Computed values

MoMg3N4 in P-1; DFT-PBEsol; volume 10.2 Å^3/atom
MgSr3GeP4 in P212121; DFT-r2SCAN; volume 26.0 Å^3/atom
Mn2SrN2 in I4/mmm; DFT-r2SCAN; volume 13.4 Å^3/atom
Ga6RuMn in Pmn21; DFT-r2SCAN; volume 17.0 Å^3/atom
Cu5Si2S in C2/m; DFT-r2SCAN; volume 13.7 Å^3/atom
MgB2C2 in Cmce; r2SCAN+rVV10; volume 9.5 Å^3/atom
VN in P63/mmc; DFT-r2SCAN; volume 10.2 Å^3/atom; vs experiment: VN (Fm-3m): volume = 8.79 Å³/atom (diffraction)
BeRh2V in Fm-3m; DFT-PBEsol; volume 12.1 Å^3/atom
AuMgYO3 in P21/c; DFT-r2SCAN; volume 14.3 Å^3/atom
SnAg2Sc in P3m1; DFT-r2SCAN; volume 20.2 Å^3/atom
NiBe4O5 in Pmn21; DFT-r2SCAN; volume 7.4 Å^3/atom
Zr3InN5 in P-1; DFT-r2SCAN; volume 13.6 Å^3/atom
AuFeSr2S4 in P4/mmm; DFT-r2SCAN; volume 22.9 Å^3/atom
ordered In0.8Al0.2N in Pna21; DFT-r2SCAN; volume 14.4 Å^3/atom
CrSO4F in C2/c; r2SCAN+U; volume 11.4 Å^3/atom
ThNiBa2O6 in R-3m; DFT-r2SCAN; volume 15.7 Å^3/atom
HfSbSiSe6 in P21/c; r2SCAN+rVV10; volume 26.2 Å^3/atom
RhSc2O5 in Pmn21; DFT-r2SCAN; volume 11.8 Å^3/atom
Mg2Ca3As2S2 in R3m; DFT-r2SCAN; volume 24.0 Å^3/atom
TiP-type HfAs in P63/mmc; DFT-r2SCAN; volume 19.8 Å^3/atom
Zr3LaN5 in R3m; DFT-r2SCAN; volume 13.5 Å^3/atom
Pd5Te4 in P3; r2SCAN+rVV10; volume 22.6 Å^3/atom
TiSr2SiO6 in P21/m; DFT-r2SCAN; volume 13.2 Å^3/atom
SnSi6 in P-3m1; DFT-r2SCAN; volume 21.3 Å^3/atom
Ti2ZrN4 in Fd-3m; DFT-r2SCAN; volume 11.7 Å^3/atom
SnCuO3 in P63/mmc; r2SCAN+U; volume 11.3 Å^3/atom
SrCuS2O6 in C2/c; DFT-r2SCAN; volume 13.5 Å^3/atom
Ti5W3In2 in P4/nmm; DFT-r2SCAN; volume 17.2 Å^3/atom
In4C in P-1; DFT-r2SCAN; volume 24.4 Å^3/atom
FeO in Pnma; r2SCAN+U; volume 11.8 Å^3/atom; vs experiment: FeO (R-3m): volume = 10.07 Å³/atom (8 K, diffraction)
ZrAu2Pt2O5 in R3m; DFT-r2SCAN; volume 14.1 Å^3/atom
Sc2CuTe2F4 in Pmm2; r2SCAN+rVV10; volume 20.5 Å^3/atom